DFT results

sinoite (Si2N2O), -2% uniaxial strain parallel to [100] by DFT (LDA) -> longest distance from Si to its first shell of neighbours 1.723 Å, mean transverse strain 0.405 %
AgIn2 (I4/mmm) by SevenNet-0 (machine-learned potential) -> volume 23.1 Å³/atom [lab value: AgIn2 (I4/mcm): volume = 22.17 Å³/atom (diffraction)]
SnPbSe3, 2D form, +1.2% in-plane uniaxial strain perpendicular to the shortest lattice vector by DFT (PBE) -> density of states within about 0.2 eV of the Fermi level 0.337 states/eV per atom
trigonal ordered W0.5Mo0.5Al5 (P312) by DFT (PBE) -> volume 15.5 Å³/atom
La2RuGaO6 (I4/m) by DFT (PBE) -> density of states within about 0.2 eV of the Fermi level 0.468 states/eV per atom, spin polarisation near the Fermi level -97.14 %, largest spin moment on one atom 0.798 μB
cubic BaTiO3 (Pm-3m), +4.5% uniaxial strain along [001], other dimensions held by DFT (PBE) (remark: doubtful) -> hole mass (harmonic mean over directions) 1.200 m_e
Sc2YN3 (P-3m1), -1% biaxial strain in the (0001) plane by PET-OMat-S (machine-learned potential) -> energy relative to the unstrained cell 3.324 meV/atom, mean in-plane stress, positive in tension -4.279 GPa
orthorhombic BiGaPt2 (Pmmn), (001) plane strained biaxially by -1% by PET-OMat-S (machine-learned potential) -> energy relative to the unstrained cell 1.738 meV/atom, mean in-plane stress, positive in tension -1.350 GPa